First-principles data

According to DFT (r2SCAN), FeCo2Ga (space group Cmmm) has a net magnetization of 1.32 μB per atom. As measured, FeCo2Ga (Fm-3m) has a saturation moment per atom of 1.292 μB.

At the DFT (LDA) level, PrN (space group Fm-3m) shows a net magnetization of 1.00 μB per atom.

At the DFT (r2SCAN) level, Mn2SO4F2 (space group C2/c) shows a net magnetization of 0.00 μB per atom.

At the hybrid DFT (HSE06) level, PbRuO3 (space group Pm-3m) (fixed BaRuO3 cell) (remark: doubtful) shows a net magnetization of 0.40 μB per atom.

At the DFT-PBE level, MnTe2 (space group Pa-3) (on the lattice of RuTe2) (remark: doubtful) shows a net magnetization of 0.88 μB per atom.

According to DFT (r2SCAN), Mg2MnTa2O8 (space group C2/c) has a net magnetization of 0.00 μB per atom.

At the DFT-PBE level, Co3Ag (space group Pmmm) shows a net magnetization of 1.25 μB per atom.

At the DFT (LDA) level, Cd2FeClBr5 (space group P3m1) (-2.25% biaxial strain in the (0001) plane, other dimensions held) shows a net magnetization of 0.44 μB per atom.

At the DFT-PBEsol level, VCo2NiSi2 (space group Pmc21) (+2.4% biaxial strain in the (001) plane) shows a net magnetization of 0.31 μB per atom.

At the r2SCAN+rVV10 level, Li2FeP2Se6 (space group P312) shows a net magnetization of 0.36 μB per atom.

At the optB88-vdW level, Ba3Ru2O7 (space group I4/mmm) shows a net magnetization of 0.33 μB per atom.

At the WC level, L12 Fe3Ga (space group Pm-3m) shows a net magnetization of 1.70 μB per atom.